* NaLiTa$_{2}$O$_{6}$ (R3, rhombohedral): GW (G0W0 from PBE) calculated bandgap 4.79 eV
* Mg$_{2}$ZrHfO$_{6}$ (P4/mmm, tetragonal): r²SCAN calculated minimum direct band gap 1.424 eV
* MnFeNi (Imm2, orthorhombic), +2.4% biaxial strain in the (001) plane, other dimensions held: MACE-MPA-0 (machine-learned potential) E(ε) − E(0) 11.97 meV per atom, average in-plane stress (tensile positive) 6.688 GPa
* La$_{2}$CdSnO$_{6}$ (P2$_{1}$/c, monoclinic), +2.4% shear strain between [100] and [010]: PBEsol mean nearest-neighbour (NN) spacing 2.146 Å, shortest Cd–neighbor distance in the first coordination shell 2.180 Å, distance from Cd to its farthest first-shell neighbor 2.406 Å
* zirconium titanate (ZrTiO$_{4}$) (Pmn2$_{1}$, orthorhombic): PBEsol volume 18.7 Å3/atom
* Ge4Sb2BrI (Cm): PBE volume 29.0 Å3/atom
* Ni$_{2}$GeSi (Pmn2$_{1}$, orthorhombic), -1.2% uniaxial strain along [001]: PET-OMat-S (machine-learned potential) volume 12.8 Å3/atom
* TaNb$_{6}$P$_{7}$ (P-6m2, hexagonal): PET-MAD-S 1.6 (machine-learned potential) heat of formation -1.10 eV/atom
* Mg$_{5}$Cd$_{3}$S$_{8}$ (P-4, tetragonal), +0.5% uniaxial strain along [100]: HSE06@PBE calculated bandgap 3.47 eV
* Mn2SSe (P4mm), +1.5% biaxial strain in the (001) plane, other dimensions held: rVV10 net magnetization 0.00 μB per atom
* Ta$_{8}$C$_{3}$N$_{5}$ (Pmm2, orthorhombic), Pmm2 order with 42% unlike pairs: PBE calculated density 14.65 g/cm³, mean nearest-neighbour (NN) spacing 2.194 Å, unit cell dimension a 3.129 Å, unit cell dimension b 4.413 Å, c-axis length 12.76 Å
* indium(III) telluride (In$_{2}$Te$_{3}$), sheet, +1% biaxial strain in its plane: PBEsol electronic DOS in a window of about ±0.2 eV centered on the Fermi energy 0.402 states/eV per atom, mean in-plane 2D stress (positive = tensile) 0.855 N/m
* VSi2 (I4/mmm): optB86b-vdW (remark: doubtful: it includes the strain energy of another functional's geometry) energy relative to the P6422 phase 69.75 meV per atom
* ilmenite sodium antimonate: PBE K$_{0}$ 71 GPa
* kesterite CZTSe: PBEsol calculated density 5.727 g/cm³, mean nearest-neighbour (NN) spacing 2.422 Å, unit cell dimension a 5.665 Å, c-axis length 11.33 Å, mean distance d$_{avg}$ of the 4 nearest atoms from the Se site 2.456 Å [lab value: density = 5.67 g/cm³, a = 5.681 Å (tetragonal)]
* Rh$_{2}$AgCu$_{3}$ (Pm, monoclinic): PBEsol mean distance d$_{avg}$ of the 12 nearest atoms from the Rh site 2.654 Å
* Pb$_{3}$SnRu$_{2}$O$_{9}$ (P4/mmm, tetragonal), +2% biaxial strain in the (100) plane: PBEsol volume 13.0 Å3/atom
* monoclinic cesium dihydrogen phosphate (P2$_{1}$/m, monoclinic): LDA calculated minimum direct band gap 5.274 eV
* Ti$_{4}$CN$_{3}$ (Pm-3m, cubic), at 7.5 GPa: PET-MAD-S 1.6 (machine-learned potential) (remark: without LO-TO splitting) highest Γ-point phonon frequency 595 1/cm
* Tl$_{2}$FeF$_{4}$ (P4$_{1}$22, tetragonal): PBE+U largest on-site spin moment 3.780 μB
* iron(III) niobate (FeNbO$_{4}$) (Cmmm, orthorhombic), spins alternating (010) planes: LDA largest on-site spin moment 3.641 μB, energy difference E − E(FM start) -45.65 meV per Fe atom
* sodium metasilicate (Na$_{2}$SiO$_{3}$) (Cmc2$_{1}$, orthorhombic), +2% biaxial strain in the (010) plane: PET-OMAD-S (machine-learned potential) volume 13.3 Å3/atom [lab value: unstrained Na2SiO3 (Cmc21): volume = 12.58 Å³/atom (diffraction)]
* Pb$_{3}$HfZr$_{2}$O$_{9}$ (Cmmm, orthorhombic): r²SCAN calculated density 8.728 g/cm³, mean nearest-neighbour (NN) spacing 2.195 Å, unit cell dimension a 5.863 Å, unit cell dimension b 17.68 Å, c-axis length 4.134 Å, mean distance d$_{avg}$ of the 6 nearest atoms from the Zr site 2.081 Å
* LiPd (P-6m2): revPBE volume 14.5 Å3/atom [lab value: volume = 13.85 Å³/atom (diffraction)]
* Hf$_{3}$ZrO$_{8}$ (P-4m2, tetragonal): PBEsol unit cell dimension a 3.570 Å, c-axis length 10.30 Å, calculated density 9.543 g/cm³, mean nearest-neighbour (NN) spacing 2.069 Å, shortest Hf–neighbor distance in the first coordination shell 2.066 Å, distance from Hf to its farthest first-shell neighbor 2.068 Å
* In3GaAlP5 (Cm): revPBE+D3(BJ) electron band mass 0.09 mₑ
* IrNi$_{7}$Si$_{8}$ (Cm, monoclinic), at 2 GPa: PW91 electronic DOS in a window of about ±0.4 eV centered on the Fermi energy 0.283 states/eV per atom
* nickeline (nickel arsenide) (P6$_{3}$/mmc, hexagonal): PBEsol volume 13.9 Å3/atom [lab value: volume = 14.07 Å³/atom (diffraction)]
* Sn$_{2}$GeSiO$_{8}$ (Pm, monoclinic): SevenNet-0+D3(BJ) (machine-learned potential) G$_{VRH}$ 104.2 GPa, E$_{Hill}$ 270.4 GPa
* La2O3 (P-3m1), +2.4% biaxial strain in the (10-10) plane, other dimensions held: PET-MAD-S 1.6 (machine-learned potential) lowest optical phonon frequency at Γ (imaginary shown as negative) 86.38 1/cm
* HZO (HfZrO$_{4}$) (Cmmm, orthorhombic), +1.5% biaxial strain in the (001) plane, other dimensions held: PBEsol (remark: doubtful) electron band mass 0.87 mₑ
* IrRuNiAl$_{3}$ (P3m1, trigonal): MACE-MPA-0 (machine-learned potential) G$_{VRH}$ 90.56 GPa, E$_{Hill}$ 237.3 GPa, elastic stiffness constant C$_{11}$ 350.8 GPa, elastic stiffness constant C$_{12}$ 147.1 GPa, elastic stiffness constant C$_{13}$ 125.7 GPa, elastic stiffness constant C$_{33}$ 374.5 GPa